Computed values

MgTiRhTl [F-43m] by DFT-PBEsol -> bulk modulus 127 GPa
MgGePAs [I212121] by DFT-PBEsol -> bulk modulus 62 GPa
NaScS2 [R3m] by PET-MAD-S 1.6 (machine-learned potential) -> bulk modulus 53 GPa
CdHg4SSe4 [Imm2] by PET-OMAD-S (machine-learned potential) -> bulk modulus 52 GPa
Ga2SeTe2 [Cc] by DFT-PBEsol -> bulk modulus 27 GPa; vs lab value: Ga2SeTe2 (defect zincblende, aperiodic 2D vacancy structures, F-43m): bulk modulus = 38 GPa (powder, 300 K, high-pressure X-ray diffraction in diamond anvil cell)
LaPtPdAu [Pmmm] by DFT-PBEsol -> bulk modulus 137 GPa
Ag2Pt3Zn [P4/mmm] by PET-OMat-S (machine-learned potential) -> bulk modulus 156 GPa
HfMoCu [P4/nmm] by DFT-HSE06 -> bulk modulus 170 GPa
CsKNa2S2 [P4mm] by PET-OMAD-S+D3(BJ) (machine-learned potential) -> bulk modulus 28 GPa
V2Fe [P-3m1] by DFT-PBEsol -> bulk modulus 242 GPa
Cu4TiTe4 [I-42m] by PET-OMat-S (machine-learned potential) -> bulk modulus 52 GPa
Ta2W4Ru [R-3m] by PET-OMat-S (machine-learned potential) -> bulk modulus 264 GPa
Ga4NP2Bi [Pmm2] by DFT-PBEsol -> bulk modulus 61 GPa
RbCdP [P-6m2] by DFT-PBEsol -> bulk modulus 33 GPa
Ag2Al2Se3S [C2] by DFT-PBEsol (remark: doubtful: two programs disagree under PBEsol) -> bulk modulus 57 GPa
Al3As2P [Imm2] by N12 -> bulk modulus 81 GPa
Sc3NiGa3Si2 [P-62m] by PET-OMat-S (machine-learned potential) -> bulk modulus 96 GPa
Sr2SbSnAs [P21/m] by PET-MAD-S 1.6 (machine-learned potential) -> bulk modulus 33 GPa
RbLi2AsBr6 [R-3] by optB88-vdW -> bulk modulus 17 GPa
Nb8Ta3W [C2/m] by SevenNet-l3i5 (machine-learned potential) -> bulk modulus 192 GPa
SnGeMnTe4 [Cm] by MACE-MPA-0 (machine-learned potential) -> bulk modulus 31 GPa
Co2Sn3 [P-3m1] by DFT-PBEsol -> bulk modulus 121 GPa
CuZnAs [P63mc] by HSE12s -> bulk modulus 73 GPa
LiIrSe2 [P-3m1] by GAM -> bulk modulus 54 GPa